crystal & symmetry & functional & calculated energy gap [eV] & observed \\
\hline
AcThTaO$_6$ & Cmc2$_1$ & DFT-HSE06 & 4.54 & - \\
CsYCdSe$_3$ & R3m & DFT-HSE06 & 2.60 & CsYCdSe3 (Cmcm): optical gap = 2.54 eV (for light along the 11.1 Å axis, at an unstated temperature, by optical absorption, on a single crystal) \\
Mn2SeS & I-42d & DFT-HSE06 & 3.37 & - \\
Sr$_2$CuReO$_6$ & I4/m & r²SCANh & 0.88 & - \\
PbZr$_3$O$_8$ & P1 & DFT-HSE06 & 3.44 & - \\
LiInSe$_2$ & R-3m & r²SCANh & 1.81 & LiInSe2 (Pna21): band gap = 2.8 eV (295 K, optical absorption) \\
TlAg$_2$AuS$_2$ & C2/m & DFT-HSE06 & 1.44 & - \\
spinel Co$_3$O$_4$ & - & DFT-HSE06 & 3.37 & - \\
Cs$_2$BeSiS$_4$ & F222 & DFT-PBE & 3.32 & - \\
Ba$_2$Si & Pnma & DD-RSH-CAM with spin-orbit coupling & 0.19 & - \\
Ba$_2$CeTa$_2$N$_6$ & I4/mmm & DFT-HSE06 & 1.80 & - \\
LiCaF3 & R3c & DFT-HSE06 & 9.57 & - \\